Calculated properties

rev-vdW-DF2 run on 1T-niobium disulfide, external pressure of 1.5 GPa finished: density of states N(E) averaged over approximately E_F ± 0.2 eV = 0.572 states/eV per atom, average electron speed at the Fermi level = 4.631 10⁵ m/s
MACE-MPA-0 (machine-learned potential) run on orthorhombic Mo3Ru3AgAl (Pmm2) finished: lowest optical-branch frequency at the BZ center (negative for an imaginary mode) = 20.13 cm⁻¹
rVV10 run on monoclinic HfWSeTe3 (Pm) finished: lowest optical-branch frequency at the BZ center (negative for an imaginary mode) = 34.97 cm⁻¹
vdW-DF2 run on triclinic zinc disulfate (ZnS2O7) (P-1) (remark: doubtful: it includes the strain energy of another functional's geometry) finished: E_form = -1.31 eV atom⁻¹
LDA run on hexagonal Sn4C2TeSe (P-6m2), external pressure of 3 GPa finished: mean atomic volume = 18.8 Å^3/atom
MACE-MPA-0 (machine-learned potential) run on orthorhombic Hf3ZrSb4O2 (Amm2) finished: mean atomic volume = 33.2 Å^3/atom
Hartree-Fock run on monoclinic CaSe2 (C2/c) finished: calculated energy gap = 7.52 eV
r2SCAN+D3(BJ) run on monoclinic SnV2S2Se4 (C2/m) finished: E_form = -0.60 eV atom⁻¹
MS-PBEl run on orthorhombic Cr2ZrTi2CO4 (Imm2) (remark: doubtful) finished: net spin moment = 0.60 μ_B/atom
SevenNet-0 (machine-learned potential) run on Hf5C4Se (R-3m) finished: E_form = -1.10 eV atom⁻¹
r2SCAN run on monoclinic Cr2W5 (C2/m), -2.4% (010) biaxial strain finished: density of states N(E) averaged over approximately E_F ± 0.2 eV = 0.488 states/eV per atom, strain energy per atom = 32.65 meV atom⁻¹, mean in-plane stress σ_∥ (positive = tensile) = -14.99 GPa
vdW-DF3-opt2 run on PbMgSe2 (Pmmn) finished: E_form = -0.80 eV atom⁻¹
LAK run on orthorhombic cesium lead bromide (Pnma), ε = +2% along [001], all other strain components zero finished: calculated E_g^dir = 3.567 eV
PBEsol run on tetragonal Ir3Cu (I4/mmm) finished: mean atomic volume = 13.5 Å^3/atom
r2SCAN+rVV10 run on trigonal germanium carbide (GeC) (P3m1), (0001) plane strained biaxially by -3%, remaining dimensions unchanged finished: density of states N(E) averaged over approximately E_F ± 0.2 eV = 0.172 states/eV per atom, strain energy per atom = 25.26 meV atom⁻¹, mean in-plane stress σ_∥ (positive = tensile) = -11.01 GPa
GW (G₀W₀@PBE) run on monoclinic ordered Hf0.5Ti0.5O2 (Pm) finished: calculated energy gap = 3.72 eV; vs experiment: Hf0.5Ti0.5O2 (orthorhombic, Pbcn): optical gap = 3.42 eV (film, as deposited, indirect allowed transition, XPS Hf:Ti 0.48:0.52, optical absorption)
r2SCAN run on Pb2CdS2Se (C2/m) finished: mean atomic volume = 25.5 Å^3/atom
r2SCAN run on cubic K2NaUI6 (Fm-3m) finished: net spin moment = 0.30 μ_B/atom
HSE06+D3 run on trigonal Ca2Al2S5 (P-3m1) finished: elastic constant C33 = 38.56 GPa, elastic constant C44 = 12.47 GPa, Poisson's ratio ν_H in the Hill approximation = 0.261
r2SCAN run on monoclinic silver antimony sulfide (C2/c), +1.2% (100) biaxial strain finished: mean atomic volume = 24.5 Å^3/atom; vs experiment: unstrained AgSbS2 (C2/c): volume = 23.17 Å³/atom (diffraction)
PBEsol run on ZrIrCuAl (P-43m) finished: E_form = -0.57 eV atom⁻¹
vdW-DF-cx run on tetragonal Y2Sb (P4/nmm) finished: lowest optical-branch frequency at the BZ center (negative for an imaginary mode) = 75.87 cm⁻¹
HSE06 run on tetragonal AgCuHgGeS4 (I-4), under uniaxial strain of -1% in the [100] direction finished: calculated E_g^dir = 1.154 eV, strain energy per atom = 0.300 meV atom⁻¹, uniaxial stress σ (positive in tension) = -0.409 GPa
PBEsol run on trigonal Rh3Ni2Cu (P3m1) finished: mean atomic volume = 12.4 Å^3/atom